Simulation summary

Task: estimate the hybrid DFT (HSE06) result for substitutional Cl on the Se site in Ag1 Cd1 Cu1 Se4 Sn1 [I-4, no. 82] (1/20 substitution).
Answer: calculated widest gap near the Fermi level 0.693 eV and calculated gap between filled and empty levels 0.000 eV

Experimentally, undoped O1 Pb1 (phase not stated) has a band gap of 2.76 eV.
Task: estimate the LDA (VWN) result for a neutral Pb interstitial in O1 Pb1 [I4/m, no. 87] (24 atoms per supercell).
Answer: calculated widest gap near the Fermi level 1.196 eV and calculated gap between filled and empty levels 0.000 eV

Task: estimate the hybrid DFT (HSE06) result for Cl substituting for Te (site 2 of 6) in Be3CdZn2Te6 [P3m1] (1 in 24) (remark: doubtful).
Answer: calculated widest gap near the Fermi level 0.918 eV, net spin moment of the cell 0.500 μB and largest spin moment on one atom 0.045 μB

When YTaO4 (C2/c) is measured, the band gap is 5.0 eV (transmittance).
Q: What does AM05 give for fergusonite YTaO4 [C2/c, no. 15]?
A: The calculated widest gap near the Fermi level is 4.033 eV and the calculated gap between filled and empty levels is 4.033 eV.

Q: What does hybrid DFT (HSE06) give for Pb2 S1 Sn1 Te2 [P3m1, no. 156]?
A: The calculated widest gap near the Fermi level is 0.692 eV and the calculated gap between filled and empty levels is 0.692 eV.

Task: estimate the SOGGA result for substitutional Si on the Ga site (site 3 of 7) in Ga7 In1 P8 [R3m, no. 160] (1/21 substitution).
Answer: calculated widest gap near the Fermi level 0.646 eV and calculated gap between filled and empty levels 0.000 eV

As measured, undoped InS (orthorhombic, Pnnm) has a band gap of 2.07 eV (4.2 K).
Task: estimate the hybrid DFT (HSE06) result for Bi substituting for In in orthorhombic InS [Pnnm] (6.25% Bi).
Answer: calculated widest gap near the Fermi level 0.632 eV and calculated gap between filled and empty levels 0.632 eV

Q: What does DFT (PBEsol) give for Sr substituting for Ba (8-fold site) in Ba3SiO5 [I4/mcm] (1 in 12)?
A: The calculated widest gap near the Fermi level is 3.419 eV and the calculated gap between filled and empty levels is 3.419 eV.

Experiment gives Ag1 Al1 O2 (orthorhombic β, Pna21) a band gap of 2.95 eV.
Q: What does DFT (PBEsol) give for Ag1 Al1 O2 [P63/mmc, no. 194]?
A: The calculated widest gap near the Fermi level is 1.567 eV and the calculated gap between filled and empty levels is 1.567 eV.

In the lab, WTe2 (1T', 6-layer polytype) shows a band gap of 0.06 eV (quantum spin Hall monolayer on bilayer graphene/6H-SiC, ARPES).
Task: estimate the DFT (LDA) result for Sn substituting for Te in 2H-WTe2 [P63/mmc] (1 in 16).
Answer: calculated widest gap near the Fermi level 0.314 eV and calculated gap between filled and empty levels 0.000 eV

Q: What does LC-ωPBE give for a neutral Nb vacancy in Nb1 Ni1 O4 [I41md, no. 109] (36 atoms per supercell)?
A: The calculated widest gap near the Fermi level is 6.271 eV, the calculated gap between filled and empty levels is 6.271 eV, the net spin moment of the cell is 7 μB and the largest spin moment on one atom is 1.001 μB.

Q: What does DD-PBE0 give for a neutral O vacancy (next to 2 Al and 1 Sn) in Al2 O5 Sn1 [Cmcm, no. 63] (48 atoms per supercell)?
A: The calculated widest gap near the Fermi level is 5.218 eV and the calculated gap between filled and empty levels is 5.218 eV.

As measured, undoped As1 Eu1 Rb1 S3 (P21/c) has a band gap of 2.0 eV.
Task: estimate the HISS result for a neutral Eu vacancy in As1 Eu1 Rb1 S3 [P21/c, no. 14] (24 atoms per supercell).
Answer: calculated widest gap near the Fermi level 1.820 eV, calculated gap between filled and empty levels 0.437 eV, net spin moment of the cell 19 μB and largest spin moment on one atom 6.901 μB

Q: What does B1WC give for As2 Se1 Zn4 [Cmcm, no. 63]?
A: The calculated widest gap near the Fermi level is 1.031 eV and the calculated gap between filled and empty levels is 1.031 eV.

Q: What does hybrid DFT (HSE06) give for Gd1 Ge2 Mn1 O7 [Cmme, no. 67]?
A: The calculated widest gap near the Fermi level is 3.584 eV, the calculated gap between filled and empty levels is 3.584 eV and the largest spin moment on one atom is 6.945 μB.

Q: What does hybrid DFT (HSE06) give for substitutional Sn on the Al site (site 2 of 5) in Al5 As3 Ga1 Sb3 [Pm, no. 6] (1/20 substitution)?
A: The calculated widest gap near the Fermi level is 1.243 eV and the calculated gap between filled and empty levels is 0.000 eV.

Q: What does M06 give for Nb substituting for V in HfV2WO10 [P4] (1 in 4)?
A: The calculated widest gap near the Fermi level is 3.226 eV and the calculated gap between filled and empty levels is 3.226 eV.

Experiment gives undoped Bi2Te2S (R-3m) a band gap of 0.22 eV (polycrystal, from the Seebeck coefficient against temperature).
Task: estimate the HISS result for substitutional Er on the Bi site in tetradymite (Bi2Te2S) [R-3m, no. 166] (1/14 substitution) (remark: doubtful).
Answer: calculated widest gap near the Fermi level 0.979 eV

Task: estimate the B3LYP result for substitutional Re on the Os site in Br4 Os1 Y4 [C2/c, no. 15] (1/4 substitution) (remark: doubtful).
Answer: calculated widest gap near the Fermi level 0.975 eV and net spin moment of the cell 1 μB

Task: estimate the r2SCANh result for a neutral Ga-on-Al antisite (site 3 of 4) in Al4 As1 Ga2 Sb5 [P3m1, no. 156] (36 atoms per supercell).
Answer: calculated widest gap near the Fermi level 0.838 eV and calculated gap between filled and empty levels 0.838 eV

Task: estimate the TPSSh result for Bi2 F1 O9 Rb2 Sr4 [Pmmm, no. 47] (middle one of the dopant pairs).
Answer: calculated widest gap near the Fermi level 1.281 eV

Measurements on undoped GeS2 (phase not stated) find a band gap of 3.4 eV.
Q: What does hybrid DFT (HSE06) give for Pt substituting for Ge (site 2 of 2) in GeS2 [Fdd2] (1 in 12)?
A: The calculated widest gap near the Fermi level is 1.275 eV and the calculated gap between filled and empty levels is 1.275 eV.

Task: estimate the hybrid DFT (HSE06) result for Pd substituting for Ir (site 3 of 4) in V2IrCoGe2 [Pm] (1 in 8).
Answer: calculated widest gap near the Fermi level 1.206 eV and calculated gap between filled and empty levels 0.000 eV

Task: estimate the BLYP result for substitutional Hf on the La site in La1 O6 Y3 [R3, no. 146] (1/4 substitution).
Answer: calculated widest gap near the Fermi level 3.901 eV and calculated gap between filled and empty levels 0.185 eV

Q: What does GW (G0W0 from r2SCAN) give for a neutral P-on-N antisite in Al8 N1 P7 [P-4m2, no. 115] (64 atoms per supercell)?
A: The calculated widest gap near the Fermi level is 1.916 eV and the calculated gap between filled and empty levels is 1.916 eV.

Experimentally, undoped I6 K2 Pt1 (P4/mnc) has a band gap of 1.36 eV (powder).
Task: estimate the hybrid DFT (HSE06) result for substitutional Te on the I site (5-fold site) in I6 K2 Pt1 [P4/mnc, no. 128] (1/24 substitution) (remark: doubtful).
Answer: calculated widest gap near the Fermi level 0.893 eV and calculated gap between filled and empty levels 0.893 eV

Q: What does hybrid DFT (HSE06) give for substitutional Cd on the Li site in Fr1 Li1 O4 W1 [I-4, no. 82] (1/4 substitution)?
A: The calculated widest gap near the Fermi level is 4.359 eV, the calculated gap between filled and empty levels is 0.774 eV, the net spin moment of the cell is 1 μB and the largest spin moment on one atom is 0.291 μB.

As measured, undoped WO3 (monoclinic) has a band gap of 2.6 eV (approximate value).
Q: What does AM05 give for Pt substituting for W in tetragonal WO3 [P4/ncc] (1 in 8) (remark: doubtful: the cells may differ in a second way, such as a distortion that only some of them made, so their differences needn't come from the stated change)?
A: The calculated widest gap near the Fermi level is 0.231 eV and the calculated gap between filled and empty levels is 0.000 eV.

In the lab, undoped Bi2 S3 (orthorhombic, Pnma) shows a band gap of 1.3 eV.
Q: What does hybrid DFT (HSE06) give for a neutral Bi vacancy (site 3 of 3) in Bi2 S3 [P-1, no. 2] (30 atoms per supercell)?
A: The calculated widest gap near the Fermi level is 1.494 eV and the calculated gap between filled and empty levels is 0.000 eV.

Q: What does hybrid DFT (HSE06) give for substitutional Ba on the K site in Hg1 K1 Rb1 Te1 [F-43m, no. 216] (1/8 substitution)?
A: The calculated widest gap near the Fermi level is 2.170 eV and the largest spin moment on one atom is 0.061 μB.

Task: estimate the hybrid DFT (HSE06) result for substitutional Cd on the In site (site 2 of 2) in Ga2 In3 N5 [I-4m2, no. 119] (1/15 substitution) (remark: doubtful: a missing or small moment may come from starting with too little spin, or none).
Answer: calculated widest gap near the Fermi level 0.935 eV and calculated gap between filled and empty levels 0.000 eV

Task: estimate the hybrid DFT (HSE06) result for Ba2 Bi1 Li2 Sb1 [P-6m2, no. 187].
Answer: calculated widest gap near the Fermi level 1.185 eV and calculated gap between filled and empty levels 1.185 eV